Computed values

Crystal	Symmetry	Case	Method	Remark	Result	measured
TiScNa2O4	#10	(001)-plane biaxial strain: +2.4%	hybrid DFT (HSE06)	-	largest local magnetic moment (spin contribution) 0.870 μB	-
rosiaite-type nickel antimonate	-	at p = 6 GPa	DFT (LDA)	-	largest local magnetic moment (spin contribution) 1.591 μB	NiSb2O6 (P42/mnm) at ambient pressure: ordered moment 1.6 μB (for Ni, 1.5 K, neutron powder diffraction)
Ba2OsBiO6	R-3	-	DFT-PBEsol	-	largest local magnetic moment (spin contribution) 1.979 μB	-
Pt2SnV2S10	#8	at the lattice parameters of V2SnPt2Se10	HSE06+D3(BJ)	-	largest local magnetic moment (spin contribution) 1.730 μB	-
MnGaNO	Pca21	-	AM05	not the ground state	largest local magnetic moment (spin contribution) 4.270 μB; optical transition energy (median) 5.712 eV	-
FeCuNaTeSe	#156	-	hybrid DFT (HSE06)	-	largest local magnetic moment (spin contribution) 3.373 μB	-
OsSc2LiO6	#14	(001)-plane biaxial strain: +0.5%	DFT (r2SCAN)	-	largest local magnetic moment (spin contribution) 2.117 μB; energy relative to the unstrained structure 0.385 meV/atom; mean in-plane normal stress in the tension-positive convention 1.258 GPa	-
MnBaNa2P2O8	#164	-	DFT (r2SCAN)	-	largest local magnetic moment (spin contribution) 4.567 μB	-
UYO4	#123	(001)-plane biaxial strain: +2.4%	PBEsol+U+SOC	-	largest local magnetic moment (spin contribution) 0.922 μB; maximum magnitude of the site-projected orbital moment 1.482 μB	-
TaCr3Cu2S8	#166	-	hybrid DFT (HSE06)	not the ground state	largest local magnetic moment (spin contribution) 2.964 μB	-
lithium chromium oxide	#12	-	DFT (r2SCAN)	-	largest local magnetic moment (spin contribution) 2.774 μB	LiCrO2 (R-3m): ordered moment 2.68 μB (for Cr, neutron diffraction)
RuFeCa3S8	#160	-	hybrid DFT (HSE06)	-	largest local magnetic moment (spin contribution) 3.415 μB	-
AlFe2Hf	#225	+2% strain along the [110] axis, no transverse cell relaxation	hybrid DFT (HSE06)	-	largest local magnetic moment (spin contribution) 0.747 μB	-
CoRuSrO6	#149	-	hybrid DFT (HSE06)	-	largest local magnetic moment (spin contribution) 0.789 μB	-
LaDyCu2Si2	P-3m1	-	r2SCAN+SOC	-	largest local magnetic moment (spin contribution) 4.569 μB; maximum magnitude of the site-projected orbital moment 0.953 μB	-
copper(II) molybdate	#63	+2.4% strain along the [100] axis, no transverse cell relaxation	HLE16	-	largest local magnetic moment (spin contribution) 0.490 μB	-